Simulation summary

Cs3NbO4 (Imm2, #44) (biaxially strained by +1.5% in the (001) plane) was studied in PET-OMAD-S (machine-learned potential), where its V/N equals 26.0 Å³ per atom.
Within N12, Ru4V3Zn (R-3m, #166) is found to have a DOS near EF (about ±0.2 eV) of 0.754 states/eV per atom.
AlRu3SnY (P-6m2, #187) was studied in optPBE-vdW, where its DOS near EF (about ±0.4 eV) equals 1.168 states/eV per atom.
Within TASK, MoS6SnV (P3m1, #156) (at a pressure of 2 GPa) is found to have a DOS near EF (about ±0.2 eV) of 0.260 states/eV per atom, a spin polarization near the Fermi level of 53.68 % and a largest on-site spin moment of 1.464 μ_B.
LiSmPd2P2 (P-3m1) (-2.4% uniaxial strain along [1-100]) was studied in PBEsol+SOC, where its DOS near EF (about ±0.2 eV) equals 1.704 states/eV per atom, its largest on-site spin moment equals 5.269 μ_B and its maximum magnitude of the site-projected orbital moment equals 1.923 μ_B.
Within LDA, Ga2N4SnZn (Pm, #6) is found to have an average electron effective mass of 0.11 m0.
Al2CoNi (Fm-3m, #225) was studied in GAM, where its total magnetic moment per atom equals 0.22 μ_B/atom.
As7B6In (R3, #146) was studied in GFN1-xTB (tight binding), where its second-order elastic constant C13 equals 62.57 GPa, its second-order elastic constant C33 equals 286.5 GPa, its second-order elastic constant C44 equals 78.69 GPa, its Poisson's ratio (Hill) equals 0.221, its HV (empirical estimate) equals 13.44 GPa and its isotropic aggregate VP equals 6.555 km/s.
Within r²SCAN, AlPt3 (Pmmn, #59) is found to have a formation energy of -0.60 eV per atom. Experiment gives AlPt3 (P4/mbm) a formation enthalpy of -280 kJ/mol, or -0.7255 eV/atom (quoted from the de Boer 1988 and Pretorius 1991 compilations).
Rh3Ni5 (I-4m2) was studied in PET-OMat-S (machine-learned potential), where its bulk modulus B equals 194 GPa.
SrPd5Ge2 (Immm) (at 12 GPa) was studied in r²SCAN, where its V/N equals 16.5 Å³ per atom.
Within WC, matlockite-type BaBrF is found to have a lowest zone-center optical phonon frequency (negative if imaginary) of 73.65 cm⁻¹.